Computed values

Q: What does PET-OMat-S (machine-learned potential) give for MnFePd3Co3 in P2/m (+1.5% biaxial strain in the (010) plane)?
A: The energy relative to the unstrained cell is 1.866 meV/atom and the mean in-plane stress, positive in tension is 1.445 GPa.

Task: estimate the PW91 result for LaYLuScO<sub>6</sub> in R3, no. 146.
Answer: hole mass (harmonic mean over directions) 1.358 m_e

Q: What does DFT-PBEsol give for CdMgTe2 in P3m1?
A: The bulk modulus is 39 GPa.

Q: What does DFT-r2SCAN give for ordered SnSi<sub>1.5</sub>Ge<sub>0.5</sub>C<sub>2</sub> in R3m, no. 160 (+0.5% (0001) biaxial strain)?
A: The density of states within about 0.2 eV of the Fermi level is 0.084 states/eV per atom.

Q: What does optB86b-vdW give for YRe<sub>2</sub>SiC in Cmcm, no. 63 (external pressure of 2 GPa)?
A: The density of states within about 0.2 eV of the Fermi level is 0.444 states/eV per atom.

Task: estimate the LDA+U result for TlNaNiF<sub>4</sub> in I4mm, no. 107.
Answer: largest spin moment on one atom 1.765 μB

Q: What does PBE+D4 give for indium monotelluride in R3m, no. 160?
A: The volume is 36 Å³ per atom.
Experiment gives InTe (Fm-3m) a volume of 29.22 Å³/atom (diffraction).

Task: estimate the DFT-r2SCAN result for W<sub>7</sub>Ta in C2/m, no. 12.
Answer: density of states within about 0.2 eV of the Fermi level 0.351 states/eV per atom

Q: What does MACE-MPA-0 (machine-learned potential) give for BeCuO<sub>2</sub> in I-42d, no. 122?
A: The shear modulus (Hill average) is 52.00 GPa, the Young's modulus (Hill average) is 139.8 GPa, the elastic constant C11 is 220.6 GPa, the elastic constant C12 is 155.0 GPa, the elastic constant C13 is 126.6 GPa and the elastic constant C33 is 148.7 GPa.

Q: What does r²SCAN+rVV10+SOC give for ordered Mg<sub>0.5</sub>Cd<sub>0.5</sub>PbO<sub>2</sub> in I4mm, no. 107 (+1.6% (001) biaxial strain)?
A: The calculated band gap is 0.5 eV.

Q: What does DFT-PBEsol give for Tl2SiF6 in Fm-3m (-3% biaxial strain in the (111) plane)?
A: The volume is 16 Å³ per atom.

Q: What does DFT-PBE give for ordered Sc<sub>1.5</sub>Ga<sub>0.5</sub>YN<sub>3</sub> in R3, no. 146?
A: The mean electron effective mass is 0.65 electron masses.

Q: What does DFT-PBEsol give for copper indium diselenide in P3m1, no. 156 (-1% (0001) biaxial strain)?
A: The energy relative to the unstrained cell is 1.878 meV/atom and the mean in-plane stress, positive in tension is -1.205 GPa.

Q: What does SCAN give for ordered Zr<sub>0.5</sub>Ti<sub>0.5</sub>PdSi<sub>2</sub> in Pm, no. 6 (+2% (100) biaxial strain)?
A: The density of states within about 0.2 eV of the Fermi level is 0.272 states/eV per atom.

Q: What does DFT-PBE give for RbLaZr<sub>2</sub>O<sub>6</sub> in Amm2, no. 38?
A: The volume is 15 Å³ per atom.

Task: estimate the r²SCAN+rVV10 result for Co<sub>5</sub>AgNi<sub>4</sub> in P3m1, no. 156.
Answer: density of states within about 0.2 eV of the Fermi level 0.890 states/eV per atom, spin polarisation near the Fermi level -70.16 % and largest spin moment on one atom 1.960 μB